At the optB88-vdW level, ordered Sc0.5In0.5N (R-3m) (-3% [0001] uniaxial strain) shows a lowest optical phonon at the zone centre (negative if imaginary) of 144.0 cm⁻¹. At the PBE+D3(BJ) level, hcp Au shows a density of states within about 0.2 eV of the Fermi level of 0.309 states/eV per atom and a mean Fermi velocity of 12.28 10⁵ m/s. According to DFT (r2SCAN), Pb3ZrTi2O9 (Pmm2) has a volume of 14 Å³ per atom. According to optB88-vdW, cubic ReO3 (Pm-3m) has a density of states within about 0.2 eV of the Fermi level of 0.222 states/eV per atom, a mean Fermi velocity of 8.592 10⁵ m/s, a shear modulus (Hill average) of 128.7 GPa, a Young's modulus (Hill average) of 328.8 GPa, an elastic constant C11 of 633.0 GPa and an elastic constant C12 of 53.44 GPa. Experiment gives ReO3 (Pm-3m) a shear modulus of 110.4 GPa (cubic, 300 K, Hill average from single-crystal elastic constants, ultrasonic pulse), a C11 of 570 GPa (ReO3 type, single crystal, 303 K, free vibration resonance) and a C12 of 7 GPa (ReO3 type, single crystal, 303 K, free vibration resonance). At the DFT-PBEsol level, ordered Hg0.8Cd0.2Se0.2Te0.8 (I-4) shows a volume of 33 Å³ per atom. At the PBE+D3 level, ordered In0.5GaAl0.5O3 (Cm) (remark: doubtful) shows a hole mass (harmonic mean over directions) of 4.950 m_e. At the DFT (r2SCAN) level, Nb2CSn MAX phase shows a density of states within about 0.2 eV of the Fermi level of 0.402 states/eV per atom. According to DFT-PBEsol, FeCo2Si (Fm-3m) has a mean Fermi velocity of 2.688 10⁵ m/s and a largest spin moment on one atom of 2.683 μB. In experiments on it, the ordered moment is 2.6 μB (L2_1 full Heusler, for Fe, 300 K, XMCD at L2). According to MS2, Cu2BrI (Pmc21) has a computed band gap of 1.0 eV. According to DFT (r2SCAN), cubic SrHfO3 (Pm-3m) has a mean electron mass of 0.48 electron masses. According to PBE+U, La8Ni2V2O17 (C2) has a net moment of 0.3 μB per atom. According to hybrid DFT (HSE06), Ba2TiSnO6 (Pmm2) (+1% biaxial strain in the (010) plane) has a computed band gap of 3.6 eV. At the Stillinger-Weber (force field) level, zinc-blende CdTe (F-43m) shows a volume of 34 Å³ per atom. In the lab, it shows a volume of 34.01 Å³/atom (diffraction). At the PBE+D3(BJ) level, ordered WS0.75Se1.25 (P3m1) shows a density of 9.001 g/cm³, a mean distance to the nearest neighbour of 2.472 Å, a lattice constant a of 3.230 Å, a lattice constant c of 25.05 Å and a mean distance from the W site to its 6 nearest neighbours of 2.487 Å. According to SevenNet-l3i5 (machine-learned potential), ordered CaZr0.5Ti0.5O3 (P4/mmm) (pressurized to 9 GPa) has a volume of 13 Å³ per atom. At the SevenNet-0 (machine-learned potential) level, rocksalt SrSe (Fm-3m) (+1.2% [001] uniaxial strain) shows a volume of 32 Å³ per atom. Experiment gives unstrained SrSe (Fm-3m) a volume of 30.23 Å³/atom (diffraction). At the DFT (r2SCAN) level, MnAl (Pm-3m) (remark: doubtful) shows a volume of 14 Å³ per atom. According to DFT-PBE, PtNiGa2 (P4/mmm) (remark: without LO-TO splitting) has a top optical phonon of 194 cm⁻¹. According to PW91, ordered Hf0.5Zr0.5O2 (Cmmm) has a lowest optical phonon at the zone centre (negative if imaginary) of 96.42 cm⁻¹. At the PET-OMat-S (machine-learned potential) level, TiO2 (P6222) shows a lowest optical phonon at the zone centre (negative if imaginary) of -39.34 cm⁻¹. According to DFT (LDA), magnetite (Fe3O4) (Fd-3m) (-2% uniaxial strain along [001]) has a density of states within about 0.4 eV of the Fermi level of 0.537 states/eV per atom, a spin polarisation near the Fermi level of -58.36 % and a largest spin moment on one atom of 3.400 μB. Experiment gives unstrained Fe3O4 (Fd-3m) an ordered moment of 3.6 μB (single crystal, for Fe, 298 K, B (octahedral) site, possibly 1.2% Ti, room temperature uncertain). According to DFT (r2SCAN), PbCaCu2Se4 (P4/mmm) has a density of states within about 0.2 eV of the Fermi level of 0.299 states/eV per atom. At the DFT (r2SCAN) level, LuYO3 (P3m1) (remark: doubtful: it includes the strain energy of another functional's geometry) shows an energy of formation of -3.8 eV per atom. According to DFT-PBEsol, K2MnS2 (Ibam) has a volume of 26 Å³ per atom. Experimentally, K2MnS2 (Ibam) has a volume of 27.06 Å³/atom (diffraction). At the DFT-PBEsol level, ordered Mg0.5Hg0.5In2S4 (F-43m) (+4.5% biaxial strain in (110), no Poisson relaxation) shows a computed smallest direct gap of 0.465 eV. According to r²SCAN+rVV10, BaMnSb2 (I4/mmm) (-0.75% [001] uniaxial strain) has a largest spin moment on one atom of 4.168 μB, an energy relative to the unstrained cell of 0.240 meV/atom and a uniaxial stress, positive in tension of -0.353 GPa. When BaMnSb2 (I4/mmm) is measured, the ordered moment is 3.95 μB (for Mn, at 4 K, by neutron diffraction, on a single crystal). At the MACE-MPA-0 (machine-learned potential) level, Cu3Au-type ZrIr3 shows a longitudinal speed of sound in a polycrystal of 5.306 km/s, a transverse speed of sound in a polycrystal of 3.065 km/s and an elastic Debye temperature of 403.0 K. At the DFT-PBEsol level, Sb2WO6 (Aea2) (remark: doubtful: it includes the strain energy of another functional's geometry) shows an energy of formation of -1.7 eV per atom. According to HSE06@PBE, ordered K0.8Na0.2Cl (C2/m) (-1% biaxial strain parallel to (001)) has a computed band gap of 6.3 eV. At the SevenNet-l3i5 (machine-learned potential) level, SnZrTe3 (R3m) shows an energy of formation of -0.4 eV per atom. According to GFN1-xTB (tight binding), SnGe6Pb (Pm) has a bulk modulus of 61 GPa. At the DFT (LDA) level, ZnGaAlSe4 (I-4) shows a bulk modulus of 48 GPa.